Simulation summary

formula, space group, case, functional, remark, ionization energy [eV], observed
NbSeSBr₂, P1̄, "ultrathin sheet, 1-layer", PBE+D3(BJ), -, 5.23, -
SrCaPCl, P4/mmm, "(110) surface, 6.1 Å film", rSCAN, -, 3.80, -
ordered Si₀.₅Ge₀.₅(100) surface, I4̄m2, "d_slab = 7.9 Å, hydrogen termination", PBEsol, -, 4.53, -
wurtzite HgSe(112̄0) surface, P6₃mc, 8.9-Å-thick slab, PBE, -, 5.49, HgSe (F-43m): ionisation energy = 5.8 eV (photoelectric threshold)
HfO₂(100) surface, P4₂/nmc, 9.0-Å-thick slab, PBE0@PBE, -, 6.62, -
InGaAlAs₃, -, "slab model of the (010) surface, ~10 Å slab cut parallel to {100} of the tetragonal parent structure, with Sb occupying the outermost As sites", HSE06@PBE, -, 4.70, -
wurtzite ZnS, P63mc, "(10-10) surface, 13.3 Å film", PBEsol+D3(BJ), -, 6.02, ZnS (phase not stated): ionisation energy = 7.5 eV
ordered In₀.₅Ga₀.₅Se, R3m, "ultrathin sheet, N = 2 layers", PBE+D3, doubtful, 5.36, -
BaNa₂S₂(112̄0) surface, P3̄m1, 9.1-Å-thick slab, r²SCAN, -, 4.52, -
orthorhombic InS(001) surface, -, 3.9-Å-thick slab, PBE, -, 5.75, -
ordered Sn₀.₂₅Ge₀.₇₅Te(010) surface, Cm, 8.4-Å-thick slab, PBEsol, -, 4.54, -
Cd₃SeTe₂(100) surface, I4̄m2, 6.8-Å-thick slab, HSE06@PBE, -, 5.71, -
SrCeO₃(112̄0) surface, P3m1, 9.6-Å-thick slab, HSE06, -, 5.06, -
ordered Na₀.₅K₀.₅Cl(112̄0) surface, R3̄m, 10.6-Å-thick slab, HSE06@PBE, -, 6.98, -
InTe, -, ultrathin sheet, LDA, -, 5.64, -
Ge5STe4, Cm, "(010) surface, 4.2 Å film", HSE06@PBE, -, 5.00, -
3R-MoS₂, -, "ultrathin sheet, N = 2 layers", PBE+D3(BJ), doubtful, 5.33, "MoS2 (2H monolayer, P63/mmc): ionisation energy = 6.02 eV (monolayer, UPS)"
marcasite-type OsP₂(010) surface, Pnnm, 14.7-Å-thick slab, PBE, -, 5.39, -
Sr₂ZrSnO₆(100) surface, I4/m, 8.7-Å-thick slab, HSE06@PBE, -, 7.25, -
CuPt-ordered InGaSb2, R3m, "(11-20) surface, 4.5 Å film", PBE, -, 4.78, -
GaAlS3, C2/m, "(100) surface, 22.7 Å film", PBEsol+D3, -, 6.10, -
Ge2STe, Cm, "(010) surface, 9.9 Å film", HSE06@PBE, -, 4.91, -
wurtzite MgTe(112̄0) surface, -, 6.9-Å-thick slab, PBE, -, 5.77, -
cotunnite-type CaH₂(010) surface, Pnma, 3.5-Å-thick slab, LDA, -, 5.63, -
Cd₆Te₅Se(101̄0) surface, P31m, 6.9-Å-thick slab, SCAN, -, 5.77, -
TlBiS₂(112̄0) surface, R3̄m, 8.2-Å-thick slab, PBE0@PBE, -, 5.48, -
BiSbSe3, -, sheet, r²SCAN, doubtful, 5.87, -
Pd₃P₂S₈, P3̄m1, "ultrathin sheet, N = 2 layers", r2SCAN+D3(BJ), -, 6.61, -
Nb2AsP, Pc, "(010) surface, 14.5 Å film", PBEsol, -, 4.04, -
ordered SnS₁.₅Se₀.₅, -, "neutral Se vacancy in a sheet, 36-atom simulation cell", PBE, -, 5.82, -
NaBiF₄(112̄0) surface, R3̄m, 8.2-Å-thick slab, PBEsol, -, 6.66, -
GeO₂, -, "slab model of the (101) surface, approximately 7 Å thick, with Se on the outermost O sites", LAK, -, 5.49, -